1. 2H-ScCuO2 (P63/mmc), -1.6% biaxial strain in the (0001) plane: DFT-HSE06 (remark: doubtful: the step to a band edge, which was taken from another method's bands, may not hold here) calculated lowest direct band-gap energy E$_{dir}$ 3.840 eV; vs measured: unstrained ScCuO2 (3-layer polytype, R-3m): optical gap 3.88 eV (powder, UV-vis absorption spectra)
2. SnGeSe2 (R-3m), +3.6% uniaxial strain along [11-20]: PET-OMat-S (machine-learned potential) (remark: without LO-TO splitting) highest optical phonon frequency at Γ 147 cm^-1
3. La$_{2}$TaSbO$_{8}$ (Cm, #8), +1% (010) biaxial strain: PET-OMAD-S+D3(BJ) (machine-learned potential) V/N 14.0 Å³ per atom
4. MnCr$_{2}$Se$_{2}$O$_{10}$ (C2/m, #12): PBE+U net magnetic moment μ 0.33 μB/atom